Simulation summary

1. CuGeO₂ (P3m1): DFT-LDA formation energy -0.86 eV/atom
2. V₂SSeTe₂ (P3m1): HSE06 hybrid DFT net magnetic moment 0.33 μB/atom
3. magnesium diiodide (MgI₂), free-standing 2D crystal, two layers, turned 180°, I over I: HSE06 hybrid DFT electron affinity 2.53 eV
4. antiperovskite Li3OBr (Pm-3m): r2SCAN meta-GGA density 3.139 g/cm³, mean distance to the nearest neighbour 2.140 Å, lattice constant a 3.953 Å, mean distance from Br to its 12 nearest neighbours 2.795 Å; vs experiment: a = 4.02 Å (antiperovskite)
5. In₂AlGaO₆ (R3), 2 + 2 superlattice: DFT (PBE) volume 11.0 Å³/atom
6. AlGaB₂P₄ (P3m1), 2 + 2 superlattice: PBE0@PBE theoretical band gap 1.60 eV
7. Pd₄SnPbGe₂ (Pm), 1 + 1 superlattice: r2SCAN meta-GGA volume 18.3 Å³/atom
8. PdPtSi₂ (P2₁/m), 1 + 1 superlattice: DFT (PBEsol) volume 14.7 Å³/atom
9. Zn₂GeSe₂S₂ (P4̄2m), 2 + 2 superlattice: DFT-LDA density 4.743 g/cm³, mean distance to the nearest neighbour 2.296 Å, lattice constant a 5.411 Å, lattice constant c 10.17 Å, mean distance from S to its 3 nearest neighbours 2.277 Å, mean distance from Se to its 3 nearest neighbours 2.392 Å
10. NiRuSi₄ (P4/nmm), 2 + 2 superlattice: DFT (PBE) volume 14.4 Å³/atom
11. rock-salt BaTe (Fm-3m): DFT (PBEsol) volume 42.1 Å³/atom; vs experiment: volume = 42.62 Å³/atom (diffraction)
12. indium(II) selenide (InSe), free-standing 2D crystal, two layers, parallel, Se over Se: PBE+D3(BJ) binding energy of the two layers 0.188 J/m²
13. Co₂NiPtSi₄ (Pmm2), 1 + 1 superlattice: DFT-LDA (remark: doubtful) density of states within about 0.4 eV of the Fermi level 0.448 states/eV per atom
14. SnGeS₂Se₂ (P3m1), 1 + 1 superlattice: PET-MAD-S 1.6+D3(BJ) (machine-learned potential) formation energy -0.36 eV/atom
15. Ru₂Ni₂GeSi₃ (Pm): DFT (PBE) mean distance from Ni to its 6 nearest neighbours 2.406 Å
16. niobium(IV) sulfide (NbS₂), free-standing 2D crystal, two layers, parallel, S over Nb: r2SCAN meta-GGA density of states within about 0.2 eV of the Fermi level 0.623 states/eV per atom
17. chalcopyrite silver aluminum disulfide: PET-OMAD-S (machine-learned potential) volume 20.7 Å³/atom; vs experiment: volume = 20.80 Å³/atom (diffraction)
18. WCo2Al (P4/mmm): rSCAN density of states within about 0.4 eV of the Fermi level 1.020 states/eV per atom
19. TlGaSeTe, free-standing 2D crystal: r2SCAN+D3(BJ) (remark: doubtful) ionization energy 4.75 eV
20. Cs₂SnBr₃Cl₃ (R3m), 1 + 1 superlattice: PET-MAD-S 1.6 (machine-learned potential) formation energy -1.69 eV/atom
21. Bi₂SeTe₂, free-standing 2D crystal, two layers, turned 180°, Te over Te: HSE06@PBE theoretical band gap 1.02 eV
22. SnMoNi₆ (P2₁/m), 2 + 2 superlattice: LDA (VWN) density of states within about 0.4 eV of the Fermi level 0.790 states/eV per atom
23. Al2Ga2PAs2Sb (Cm), 2 + 2 superlattice: PET-OMAD-S+D3(BJ) (machine-learned potential) shear modulus (Hill average) 34.48 GPa, Young's modulus (Hill average) 88.54 GPa, Poisson's ratio (Hill average) 0.284, Vickers hardness (empirical estimate) 5.207 GPa, longitudinal speed of sound in a polycrystal 5.036 km/s, transverse speed of sound in a polycrystal 2.767 km/s
24. Sb₂SeTe₂, free-standing 2D crystal, two layers, turned 180°, Te over Sb: PBE+D3(BJ) lattice constant a 4.162 Å, mean distance to the nearest neighbour 2.949 Å, height between the outermost atoms 17.28 Å, spacing of the two layers' centres 10.00 Å
25. CoTa2 (Fm-3m): DFT (PBEsol) formation energy 0.28 eV/atom
26. In₃PAs₂ (Imm2): r2SCAN meta-GGA (remark: doubtful: it includes the strain energy of another functional's geometry) formation energy -0.39 eV/atom
27. MgZnSSe (Pm), 2 + 2 superlattice: PBE+D3 theoretical band gap 1.89 eV
28. molybdenum(IV) telluride (MoTe₂), free-standing 2D crystal, two layers, turned 180°, Te over a hollow: rev-vdW-DF2 (remark: doubtful) spacing of the two layers' centres 7.219 Å
29. gallium monotelluride (GaTe), free-standing 2D crystal, two layers, parallel, Te over Te: DFT-LDA electron affinity 4.30 eV
30. Mn₂Fe₂Pt₂CoNi (Pc), 2 + 2 superlattice: DFT (PBEsol) net magnetic moment 1.74 μB/atom
31. Nb₄AlGaC₂ (P3̄m1), 2 + 2 superlattice: DFT (PBE) density of states within about 0.4 eV of the Fermi level 0.398 states/eV per atom
32. CrFe (P4/nmm), 2 + 2 superlattice: SevenNet-0 (machine-learned potential) (remark: not the ground state) volume 11.7 Å³/atom